r²SCAN run on Pd8AuSn6 (R-3), Pt substituting for Pd (12-fold site), 1 in 16 finished: density of states N(E) averaged over approximately EF ± 0.4 eV = 0.374 states/eV per atom
HSE06 run on Mg3Ru2Ga3 (P-62m), neutral Ga-on-Mg antisite, 24-atom cell finished: density of states N(E) averaged over approximately EF ± 0.4 eV = 0.376 states/eV per atom
LDA run on HfVAu4 (P4/mmm, no. 123) finished: magnetic moment = 0.3 μB per atom
PBEsol run on Ba2Nb5O9 (P4/mmm, no. 123), F_{O} center (site 4 of 4), 1/18 substitution finished: density of states N(E) averaged over approximately EF ± 0.4 eV = 0.252 states/eV per atom
r²SCAN run on KNaSmTaO5 (100) (P4/nmm, no. 129), film thickness 5.7 Å finished: electron affinity = 3.2 eV
HSE06 run on β-Sr2GeN2 (110), film thickness 9.7 Å finished: calculated smallest direct gap = 1.095 eV
MGGAC run on Fe5Pt3Pd2 (101) (P4/mmm, no. 123), film thickness 10.6 Å finished: E_vac − EF = 4.5 eV
r²SCAN run on CoPt2O6 (10-11) (P-31m, no. 162), film thickness 12.0 Å finished: density of states N(E) averaged over approximately EF ± 0.2 eV = 0.413 states/eV per atom, spin polarisation near the Fermi level = -10.32 %, largest single-site spin moment (m_max) = 2.830 μ_B
r2SCAN+SOC run on ordered Ba0.5Ca0.5NiSi (P4mm, no. 99), Cu_{Ni} center, 1/8 substitution finished: density of states N(E) averaged over approximately EF ± 0.4 eV = 0.641 states/eV per atom
HSE12 run on V2MnBr6 (C2/m, no. 12), ultrathin sheet, 2L (remark: not the ground state) finished: electron affinity = 2.6 eV
GFN1-xTB (tight binding) run on Al2B5N5As2 (R3m) finished: density of states N(E) averaged over approximately EF ± 0.4 eV = 0.092 states/eV per atom
r2SCAN+rVV10 run on Sc6NiGa5 (Cmmm), (010) surface, 13.9 Å film (remark: doubtful: it includes the strain energy of another functional's geometry) finished: surface energy per unit area = 1.4 J/m²
r2SCAN+SOC run on SrLaAu3 (Cmcm, no. 63) finished: density of states N(E) averaged over approximately EF ± 0.2 eV = 0.507 states/eV per atom
HISS+SOC run on BaNiGe (010) (Pnma, no. 62), film thickness 4.2 Å finished: calculated smallest direct gap = 0.642 eV
HISS run on CaIr2Al9 (P6/mmm) finished: density of states N(E) averaged over approximately EF ± 0.4 eV = 0.129 states/eV per atom
r2SCAN+rVV10 run on MgNiO2 (Pmmm, no. 47), Cu_{Ni} center, 1/8 substitution finished: total spin moment per cell = 1 μ_B, largest single-site spin moment (m_max) = 1.576 μ_B
r²SCAN run on La6CO5 (C2/m, no. 12), neutral O_{i} center, supercell of 36 atoms finished: density of states N(E) averaged over approximately EF ± 0.4 eV = 0.321 states/eV per atom
PBEsol run on TaPtIn (F-43m, no. 216) finished: GH = 70.90 GPa, modulus of elasticity (Hill average) = 187.6 GPa, elastic constant C11 = 254.9 GPa, elastic constant C12 = 137.2 GPa, elastic constant C44 = 80.26 GPa, Poisson's ratio νH in the Hill approximation = 0.323
HSE06 run on magnesium tetraboride (001) (Pnma, no. 62), film thickness 7.4 Å finished: electron affinity = 3.5 eV
r²SCAN run on Hf2Zr2NbN5 (Imm2), (010) surface, 4.5 Å film finished: surface energy per unit area = 1.5 J/m²
PBEsol run on MoCoNi2Si5 (100) (Imm2, no. 44), film thickness 5.7 Å finished: E_vac − EF = 4.7 eV
HSEsol run on WMo3C2 (P2), neutral C vacancy (site 4 of 4), 24-atom cell finished: density of states N(E) averaged over approximately EF ± 0.4 eV = 0.438 states/eV per atom
r²SCAN run on Gd2GeO5 (P21/c, no. 14), Rh_{Ge} center, 1/4 substitution finished: total spin moment per cell = 57 μ_B, largest single-site spin moment (m_max) = 6.928 μ_B
r²SCAN run on La2GaTe (001) (Cmcm, no. 63), film thickness 13.1 Å finished: surface energy per unit area = 0.9 J/m²
r²SCAN run on Hf4SnC2As (P-6m2, no. 187), neutral Va_{C} center, supercell of 32 atoms finished: mean outward NN displacement Δr around the defect = 0.069 Å, maximum change in position of a host atom = 0.072 Å
HSE06 run on CuInTe2 (I-42d), Zr substituting for In, 1 in 10 (remark: doubtful) finished: substitutional energy = 0.0 eV
PBEsol run on europium(III) oxybromide (P4/nmm, no. 129) finished: V/N = 20 A^3/atom; vs expt.: volume = 20.57 Å³/atom (diffraction)
r2SCAN+D3(BJ) run on lanthanum lutetium oxide (0001) (R-3, no. 148), film thickness 10.2 Å finished: electron affinity = 0.5 eV
PBEsol run on IrNi3 (110) (P4/mmm, no. 123), film thickness 7.3 Å finished: surface energy per unit area = 2.8 J/m²
r²SCAN run on Zr2Ti4NbN7 (R-3m, no. 166), Sn_{Ti} center (site 2 of 2), 8.33% Sn-doped finished: density of states N(E) averaged over approximately EF ± 0.4 eV = 0.397 states/eV per atom
r2SCAN+D3(BJ) run on Sn3ZnO4 (Amm2, no. 38), ultrathin sheet, 3L (remark: doubtful) finished: E_vac − E_VBM = 4.0 eV
PBEsol run on AuAlS2 (P2/c, no. 13) finished: electron effective mass = 0.25 m₀